G₀W₀@r²SCAN run on tetragonal bismuth(III) oxybromide, on the r2SCAN+rVV10 structure finished: calculated VBM–CBM gap = 3.53 eV [experimental value: band gap = 2.8 eV]
mTASK run on scheelite-type barium molybdate(VI), on the r2SCAN structure finished: calculated VBM–CBM gap = 5.23 eV [experimental value: optical gap = 4.5 eV (scheelite, powder, ball-milled 5 h at 500 rpm, crystallite size 24 nm, UV-Vis absorption)]
HSE06 hybrid DFT run on w-indium mononitride finished: calculated VBM–CBM gap = 0.71 eV [experimental value: band gap = 0.7 eV (wurtzite, 298 K, approximate)]
r²SCAN+D4 run on rock-salt scandium(III) nitride finished: calculated VBM–CBM gap = 0.31 eV [experimental value: band gap = 0.9 eV]
revTPSS run on Na3MoO4Cl (space group P4/nmm) finished: calculated VBM–CBM gap = 4.48 eV
HSE06 hybrid DFT run on rock-salt calcium monotelluride finished: calculated VBM–CBM gap = 2.32 eV [experimental value: optical gap = 4.1 eV]
r²SCANh run on tetragonal Ba2ZrS4 (space group I4/mmm), on the r2SCAN+rVV10 structure finished: calculated VBM–CBM gap = 1.43 eV
rev-vdW-DF2 run on perovskite holmium orthocobaltite (remark: 4f levels left out) finished: calculated VBM–CBM gap = 0.40 eV
r²SCANh run on BaMnO3 (space group P63mc) finished: calculated VBM–CBM gap = 3.68 eV
DD-r²SCANH with spin-orbit coupling run on tetragonal lanthanum oxytelluride (space group I4/mmm), on the r2SCAN structure finished: calculated VBM–CBM gap = 3.08 eV
G₀W₀@r²SCAN, plus r²SCAN's shift by spin-orbit coupling run on rhombohedral Na3Sn2ClF6 (space group R-3c), on the r2SCAN structure finished: calculated VBM–CBM gap = 5.75 eV [experimental value: optical gap = 3.88 eV (UV-vis-NIR diffuse reflectance edge)]
r²SCANh run on NaFeO2 (space group Pna21) finished: calculated VBM–CBM gap = 4.11 eV
DD-RSH-CAM with spin-orbit coupling run on Pd3P2S8 (space group P-3m1), on the r2SCAN+rVV10 structure finished: calculated VBM–CBM gap = 3.21 eV [experimental value: band gap = 2.12 eV]
GLLB-SC run on orthorhombic calcium metaniobate (space group Pbcn), on the r2SCAN structure finished: calculated VBM–CBM gap = 6.29 eV
BEEF-vdW run on trigonal EuCd2P2 (space group P-3m1) finished: calculated VBM–CBM gap = 0.00 eV [experimental value: band gap = 1.23 eV (4 K, infrared transmission edge)]
PBEsol with its own U and V run on orthorhombic iridium(IV) selenide (space group Pnma), on the r2SCAN structure finished: calculated VBM–CBM gap = 0.15 eV [experimental value: optical gap = 1.0 eV (300 K, direct, approximate)]
HSE06+D3 run on orthorhombic perovskite strontium hafnium oxide (space group Pnma) finished: calculated VBM–CBM gap = 5.90 eV [experimental value: SrHfO3 (Pnma): band gap = 6.1 eV (film, spectroscopic ellipsometry)]
HSE06 hybrid DFT run on rock-salt strontium monoxide, on the r2SCAN structure finished: calculated VBM–CBM gap = 4.79 eV [experimental value: band gap = 5.7 eV]
HSEsol run on tetragonal Pb4Ga4GeS12 (space group P-421c) finished: calculated VBM–CBM gap = 3.01 eV [experimental value: band gap = 2.35 eV (tetragonal, approximate)]
RPBE run on orthorhombic SrPbO3 (space group Pnma) finished: calculated VBM–CBM gap = 0.72 eV [experimental value: band gap = 1.76 eV (optical)]
evGW0 run on zinc-blende GaAs (space group F-43m), on the r2SCAN structure finished: calculated VBM–CBM gap = 1.54 eV [experimental value: band gap = 1.35 eV (ZnS type, 298 K)]
HSEsol run on trigonal bismuth tellurium iodide (space group P3m1) finished: calculated VBM–CBM gap = 1.63 eV [experimental value: optical gap = 0.39 eV (295 K, absorption)]
DFT-LDA run on empressite (AgTe) (remark: it relaxed far from the starting structure) finished: calculated VBM–CBM gap = 0.28 eV [experimental value: band gap = 0.73 eV (orthorhombic)]
PBE0 run on CaMg2Bi2 (space group P-3m1) finished: calculated VBM–CBM gap = 1.58 eV